CsCrV2O7 (#13) / HSE06 / average volume per atom: 13.4 Å3/atom
LiSr2Cu2 (#65) / r2SCAN / average volume per atom: 28.2 Å3/atom
orthorhombic silicon(IV) sulfide (#72) / r2SCAN / average volume per atom: 26.6 Å3/atom; vs measured: volume 24.96 Å³/atom (diffraction)
CoGaSn (#62) / r2SCAN / average volume per atom: 16.7 Å3/atom
ZrSnO4 (#13) / HSE06 / average volume per atom: 12.1 Å3/atom
Ti3MoGa2 (P-3m1) / r2SCAN / average volume per atom: 15.6 Å3/atom
ZrFe6Sn6 (#191) / r2SCAN / average volume per atom: 17.1 Å3/atom
Mn2Ir4GaGe (#166) / r2SCAN / average volume per atom: 13.9 Å3/atom
Na2MgGeTe4 (I-42m) / r2SCAN / average volume per atom: 30.1 Å3/atom
K2NaGaP2 (Ibam) / r2SCAN / average volume per atom: 25.4 Å3/atom; vs measured: volume 25.56 Å³/atom (diffraction)
Li2SnS3 (#15) / r2SCAN+rVV10 / average volume per atom: 18.0 Å3/atom; vs measured: volume 18.06 Å³/atom (296 K, diffraction)
LiNiSn (#62) / r2SCAN / average volume per atom: 16.9 Å3/atom
LaIn2Bi2 (#63) / r2SCAN+rVV10 / average volume per atom: 29.6 Å3/atom
SeS7 (#15) / r2SCAN+rVV10 / average volume per atom: 25.6 Å3/atom
Fe2Ni9Cu (#123) / r2SCAN / average volume per atom: 10.8 Å3/atom
La2Ir5B4 (#69) / r2SCAN / average volume per atom: 14.5 Å3/atom
Zr5PS4 (#71) / r2SCAN / average volume per atom: 18.2 Å3/atom
Cu3Cr4Te8 (Imm2) / r2SCAN / average volume per atom: 24.3 Å3/atom
TiV2 (#139) / r2SCAN / average volume per atom: 15.4 Å3/atom
Pr2C2Te (#15) / r2SCAN / average volume per atom: 23.1 Å3/atom
BaSeF (#12) / r2SCAN+rVV10 / average volume per atom: 24.1 Å3/atom
In3Te2 (R-3m) / r2SCAN / average volume per atom: 30.9 Å3/atom
Zr5CuBi3 (#193) / r2SCAN / average volume per atom: 21.9 Å3/atom; vs measured: volume 22.81 Å³/atom (293 K, diffraction)
LaAsTe (Pnma) / r2SCAN+D4 / average volume per atom: 28.6 Å3/atom; vs measured: volume 28.05 Å³/atom (153 K, diffraction)